Computed values

When anorpiment (As2S3) (space group P-1) is calculated with PBEsol+D3(BJ) (remark: doubtful: it relaxed to a cell whose proportions differ from the given one's by over 8%), the volume is 21 Å³/atom. Experimentally, As2S3 (P-1) has a volume of 24.42 Å³/atom (diffraction).
We ran GGA-PBEsol on FeIn2SnO6 (space group No. 146) and found that its volume is 12 Å³/atom.
We ran r²SCAN on AgZn2GaO4 (space group No. 5) and found that its volume is 13 Å³/atom.
When CrGa (space group No. 227) is calculated with r2SCAN+rVV10, the volume is 14 Å³/atom. Experiment gives CrGa (R-3m) a volume of 13.78 Å³/atom (diffraction).
We ran GGA-PBEsol on Cu4ZnPb (space group No. 2) and found that its volume is 14 Å³/atom.
When Bi2Si2O7 (space group No. 227) is calculated with HSE, the volume is 11 Å³/atom.
When ordered Co2TaSi1.5Ge0.5 (space group No. 38) is calculated with GGA-PBEsol, the volume is 13 Å³/atom.
We ran r²SCAN on La2ScAlO6 (space group I4/m) and found that its volume is 12 Å³/atom.
We ran r²SCAN on ordered Cs0.5K0.5TiO6I (space group No. 5) and found that its volume is 17 Å³/atom.
We ran r²SCAN on Nb4Ag (space group No. 69) and found that its volume is 18 Å³/atom.
When Bi2Si3O9 (space group No. 176) is calculated with GGA-PBEsol, the volume is 14 Å³/atom.
We ran Stillinger-Weber (force field) on Hg4Cd2SeTe5 (space group No. 8) and found that its volume is 33 Å³/atom.
We ran PET-OMAD-S (machine-learned potential) on La5ZnPb3 (space group No. 193) (+1.6% biaxial strain in the (0001) plane) and found that its volume is 31 Å³/atom.
When Tl2MgFCl3 (space group No. 71) is calculated with HSE, the volume is 25 Å³/atom.
We ran SevenNet-0 (machine-learned potential) on TaMoSi2C4 (space group No. 156) (at 4 GPa) and found that its volume is 12 Å³/atom.
We ran HSE on Ti2Sn (space group No. 194) (-1.5% uniaxial strain along [11-20]) and found that its volume is 18 Å³/atom. In the lab, unstrained Ti2Sn (P63/mmc) shows a volume of 17.81 Å³/atom (diffraction).